Task: estimate the GGA-PBEsol result for Co2CdF6(10-11) surface (P-31m) (13.2 Å film).
Answer: magnetic moment 0.67 μB/atom

Task: estimate the EAM (force field) result for CuAu6 (I4/mmm) (remark: doubtful: the cells may differ in a second way, such as a distortion that only some of them made, so their differences needn't come from the stated change).
Answer: bulk modulus 157 GPa

Q: What does HSE give for substitutional Ti on the Mo site in Mo2C (P-31m) (1 in 18)?
A: The substitution energy is -1.70 eV.

Q: What does HSE give for a neutral Li interstitial in Li2PbF6 (R3) (36-atom cell)?
A: The theoretical widest gap near the Fermi level is 3.773 eV, the theoretical gap between filled and empty levels is 1.478 eV, the net spin moment of the cell is 1 μB and the largest spin moment on one atom is 0.237 μB.

Task: estimate the r²SCAN result for Cd2Pb2S3Te (Pm).
Answer: lattice constant a 7.355 Å, lattice constant b 4.298 Å and lattice constant c 7.678 Å

Task: estimate the GGA-PBEsol result for substitutional Na on the Pb site (site 4 of 4) in Pb7STe6 (C2/m) (1 in 21).
Answer: substitution energy -0.36 eV

Q: What does LAK give for Ag3Y3Si2Ge (P-62m)?
A: The density of states within about 0.4 eV of the Fermi level is 0.153 states/eV per atom.

Task: estimate the r²SCAN result for CaSr2BaO4 (P4/mmm).
Answer: electron effective mass 0.53 m_e

Task: estimate the SevenNet-0 (machine-learned potential) result for a neutral Ta-on-Ti antisite (site 2 of 3) in Ti5TaC5 (P-1) (33-atom cell, from the pure elements).
Answer: formation energy 0.42 eV

Task: estimate the r²SCAN result for substitutional S on the At site in YLiFr2At6 (Fm-3m) (1 in 24).
Answer: substitution energy 1.69 eV

Q: What does GGA-PBEsol give for ZnZr4Mg(1 1 0) surface (P4/mmm) (6.6 Å film)?
A: The density of states within about 0.2 eV of the Fermi level is 1.208 states/eV per atom.

Q: What does MACE-MPA-0 (machine-learned potential) give for Pd2SrBaTe2 (Pc)?
A: The shear modulus (Hill average) is 20.14 GPa, the Young's modulus (Hill average) is 52.89 GPa, the highest zone-centre vibration of the computed cell is 150.8 cm⁻¹, the energy of mixing from BaPdTe and SrPdTe in the I41md structure is 5.830 meV/atom, the Poisson's ratio (Hill average) is 0.313 and the longitudinal speed of sound in a polycrystal is 3.371 km/s.

Task: estimate the revM06 result for Sr2SiGeH12 (R-3m) (remark: doubtful: the cell and its end members may not have kept one structure).
Answer: energy of mixing from SrGeH6 and SrSiH6 in the R-3m structure 1.249 meV/atom

Q: What does GAM give for TaVO4(0 1 0) surface (P2_1/c) (4.7 Å film)?
A: The ionization potential is 5.22 eV.

Q: What does HSE give for substitutional Ta on the Mo site (site 2 of 3) in MoTe2 (P-6m2) (1 in 12)?
A: The theoretical widest gap near the Fermi level is 0.934 eV and the theoretical gap between filled and empty levels is 0.000 eV.
In experiments on undoped MoTe2 (2H hexagonal, P63/mmc), the band gap is 0.83 eV.

Task: estimate the GGA-PBEsol result for epsilon-Fe3Ge.
Answer: density of states within about 0.4 eV of the Fermi level 0.869 states/eV per atom, spin polarisation near the Fermi level -22.19 % and largest spin moment on one atom 2.094 μB
Experiment gives it an ordered moment of 2 μB (hexagonal kagome, Mn3Sn type, for Fe).

Task: estimate the r²SCAN result for substitutional Ba on the Sr site in AlRuSr2O6 (Fm-3m) (1 in 8) (remark: not the ground state).
Answer: net spin moment of the cell 12 μB and largest spin moment on one atom 1.957 μB

Task: estimate the r²SCAN result for substitutional Mo on the Cu site in 3R β-CuCNS (R3m) (1 in 8).
Answer: net spin moment of the cell 1 μB and largest spin moment on one atom 0.396 μB

Q: What does GGA-PBEsol give for Cr substituting for Nb in Ba3SrNb2O9 (P-3m1) (1 in 4)?
A: The substitution energy is 4.17 eV.

Q: What does HSE give for Bi2Se3 (R-3c)?
A: The volume is 31.5 Å³/atom.
As measured, Bi2Se3 (R-3m) has a volume of 28.38 Å³/atom (diffraction).

Q: What does WC give for Cu3La3Mg3As2P4 (Cm) (remark: doubtful: it includes the strain energy of another functional's geometry)?
A: The formation energy is -0.86 eV/atom.

Q: What does HSE give for a neutral interstitial O atom in CuGe2P3 (Imm2) (30-atom cell, from the pure elements) (remark: doubtful: it includes the strain energy of another functional's geometry)?
A: The formation energy is -1.07 eV.

Q: What does GGA-PBEsol give for Pd6In3Sn5 (Cm)?
A: The formation energy is -0.46 eV/atom.

Task: estimate the rev-vdW-DF2 result for Sn2Sb2STe4 (C2/m).
Answer: volume 30.7 Å³/atom

Task: estimate the r²SCAN result for substitutional In on the Cr site in L12 Pt3Cr (Pm-3m) (1 in 8).
Answer: density of states within about 0.4 eV of the Fermi level 1.065 states/eV per atom, spin polarisation near the Fermi level 46.83 % and largest spin moment on one atom 3.239 μB

Task: estimate the MACE-MPA-0 (machine-learned potential) result for Ca3Ir2B (C2/c) (remark: doubtful: the cell is unstable against strain in DFT).
Answer: shear modulus (Hill average) 17.03 GPa, Young's modulus (Hill average) 47.23 GPa, Poisson's ratio (Hill average) 0.387, longitudinal speed of sound in a polycrystal 3.777 km/s, transverse speed of sound in a polycrystal 1.623 km/s and elastic Debye temperature 194.7 K

Task: estimate the GGA-PBEsol result for substitutional Sn on the In site (site 3 of 4) in In9Y2La (P4/mmm) (1 in 18).
Answer: substitution energy -0.08 eV

Task: estimate the HSE result for substitutional Sn on the Ga site in Ga2Mo2C (P6_3/mmc) (1 in 16).
Answer: density of states within about 0.4 eV of the Fermi level 0.292 states/eV per atom

Q: What does HSE give for RuHfSc4 (P4/mmm)?
A: The theoretical band gap is 0.00 eV.

Task: estimate the r²SCAN result for AlAgCoTi(1 1 0) surface (P4mm) (12.1 Å film).
Answer: work function 4.26 eV

Task: estimate the PBEsol+DMFT result for the (010) surface of Mn2Pt6Ni (Fmmm) (11.3 Å film) (remark: not the ground state).
Answer: largest lasting moment of a d shell in the paramagnet 3.706 μB and largest instantaneous moment of a d shell 3.854 μB

Q: What does PET-MAD-S 1.6 (machine-learned potential) give for La8SiGe7 (Cm)?
A: The volume is 26.6 Å³/atom.